Calculated properties

| formula | symmetry | system | theory | remark | result | experiment |
|---|---|---|---|---|---|---|
| K4(S2)(CO3) | P-6m2 | - | DFT-r2SCAN | - | magnetic moment 0.00 μB per atom | - |
| BaCl2 | P42/mnm | (310) surface | r2SCAN+rVV10 | perhaps lowered by a distortion | surface energy 0.32 J/m² | - |
| orthorhombic LiScGeS4 | Pnma, orthorhombic | - | r2SCAN+rVV10 | - | density 2.94 g/cm³; energy above competing phases 30 meV/atom; cohesive energy 4.47 eV/atom | - |
| orthorhombic titanium vanadium carbide TiV2C2 | Immm, orthorhombic | - | DFT-r2SCAN | - | formation energy -0.73 eV per atom | - |
| orthorhombic copper ruthenium oxide Cu2RuO5 | Imma, orthorhombic | - | DFT-r2SCAN | - | density 5.06 g/cm³; energy above competing phases 100 meV/atom; cohesive energy 4.29 eV/atom; states at Fermi level 0.21 per eV per atom | - |
| monoclinic ordered Sc0.75Ga0.25N | P2/m, monoclinic | - | DFT-r2SCAN | - | density 4.71 g/cm³; energy above competing phases 146 meV/atom; cohesive energy 5.91 eV/atom | - |
| monoclinic Ba4Lu2O4(O2)3 | P2/c, monoclinic | - | DFT-r2SCAN | - | volume 16.3 Å³ per atom | - |
| monoclinic strontium copper ruthenium oxide SrCuRuO5 | C2/c, monoclinic | - | DFT-HSE06 | - | calculated least direct gap 1.97 eV | - |
| orthorhombic AgSbSe | Pnma, orthorhombic | - | r2SCAN+rVV10 | - | density 5.92 g/cm³; energy above competing phases 70 meV/atom; cohesive energy 2.98 eV/atom | - |
| orthorhombic Ni-Pt compound NiPt | Pmma, orthorhombic | spin-unpolarized | DFT-r2SCAN | - | formation energy -0.03 eV per atom | NiPt (P4/mmm): formation enthalpy = -19 kJ/mol (298 K, calorimetry) |
| (0001)-oriented rhombohedral iron aluminum carbide Fe3AlC surface | R-3m, rhombohedral | - | DFT-r2SCAN | - | surface energy 2.36 J/m² | - |
| monoclinic hafnium tungsten oxide Hf2WO7 | P2_1, monoclinic | - | r2SCAN+rVV10 | - | formation energy -3.22 eV per atom | - |
| triclinic magnesium aluminum chromium fluoride Mg2AlCr2F15 | P1, triclinic | - | r2SCAN+U | - | density 2.98 g/cm³; energy above competing phases 37 meV/atom | - |
| K2Na2VMo3O12 | P4mm | no spin | DFT-r2SCAN | - | volume 11.5 Å³ per atom | - |
| orthorhombic lithium platinum hydride LiPtH3 | Cmcm, orthorhombic | - | DFT-r2SCAN | - | volume 9.3 Å³ per atom | - |
| rhombohedral hafnium molybdenum carbide HfMo4C5 | R-3m, rhombohedral | - | DFT-PBEsol | - | shear modulus 218 GPa; Young's modulus 540 GPa | - |